DFT results

formula	symmetry	case	measured	theory	result
Nb (niobium)	-	biaxial ε∥ = -1%, (001) plane	unstrained Nb (Im-3m): volume 17.98 Å³/atom (diffraction)	vdW-DF-cx	volume 17.5 Å³ per atom
SrIn2I4	C2/m	at 1 GPa	-	r2SCAN	lattice constant a 15.10 Å; cell parameter along the b axis 4.715 Å; lattice parameter c 10.28 Å; D_calc 4.786 g cm⁻³; ⟨dNN⟩ 3.219 Å; smallest first-neighbour distance of indium 3.178 Å
Pt2CuAl	Cmmm	-	-	PBEsol	ΔE relative to I4/mmm 50.48 meV per atom; Poisson's ratio (Voigt–Reuss–Hill average) 0.331; polycrystalline longitudinal elastic wave velocity vl 4.758 km s⁻¹; shear sound speed (polycrystalline) 2.393 km s⁻¹; Debye temperature ΘD from the average sound velocity 334.3 K
FeCuN	P4/nmm	at 12 GPa	-	HSE06	magnetic moment per atom 1.40 μB per atom